DFT results

Measurements on Cs2SnSe3 (C2/m) find a volume of 41.20 Å³/atom (diffraction). According to DFT (r2SCAN), Cs$_{2}$SnSe$_{3}$ [C2/m] has an atomic volume of 41.2 Å³ per atom.

At the DFT (r2SCAN) level, Zr$_{19}$Te$_{36}$ [P$\bar{3}$m1] shows an atomic volume of 31.5 Å³ per atom.